First-principles data

A (001) slab of SnS2 (tin disulfide) [Fd-3m] (7.9 Å thin film) was studied in HSE06@PBE, where its VBM depth below vacuum equals 6.65 eV. As measured, SnS2 (2H polytype, hexagonal layered, P-3m1) has an ionisation energy of 6.44 eV (single crystal, (001) face, 300 K, XPS valence band and secondary electron cut-off).

Within DFT-LDA, a two-dimensional (2D) nanosheet of skippenite (Bi2Se2Te) (2 monolayers) is found to have a VBM depth below vacuum of 5.60 eV.

Within r²SCAN+D3(BJ), a sheet of Sb4Se3Te3 [Cm] (1 layer) (remark: doubtful) is found to have a VBM depth below vacuum of 5.27 eV.

Within optB88-vdW, a two-dimensional (2D) nanosheet of Sb2SeTe2 [R3m] (2 monolayers) (remark: doubtful) is found to have a VBM depth below vacuum of 4.74 eV.

Within DFT (PBE), the 2H-silicon carbide (10-10) surface [P6_3mc] (13.3 Å thick hydrogen-passivated film) is found to have a VBM depth below vacuum of 4.96 eV.

A two-dimensional (2D) nanosheet of CdCaBr4 [P2/m] (3 monolayers) was studied in r²SCAN+D3(BJ)-ATM, where its VBM depth below vacuum equals 7.72 eV.

The (10-10) surface of Zr2VN3 [P-3m1] (5.4 Å film) was studied in DFT-LDA (remark: doubtful), where its VBM depth below vacuum equals 3.61 eV.

Within HSEsol, the ordered Sc0.5In0.5N (11-20) surface [P3m1] (7.1 Å thin film) is found to have a VBM depth below vacuum of 5.33 eV.

A (001) slab of insoluble anhydrite (calcium sulfate) (14.0 Å thin film) was studied in DFT-LDA, where its VBM depth below vacuum equals 7.40 eV.

Within DFT-LDA, a (010) slab of HfSiO4 (hafnium silicate) [Cmmm] (13.0 Å thin film) is found to have a VBM depth below vacuum of 7.50 eV.

Within vdW-DF-cx, the ordered InP0.8Sb0.2 (11-20) surface [R3m] (4.2 Å thin film) is found to have a VBM depth below vacuum of 5.14 eV.

Within WC, an In-on-Sn substitution (In_Sn) in a sheet of ZnSnS2 (11.1% In-doped) (remark: doubtful) is found to have a VBM depth below vacuum of 5.61 eV.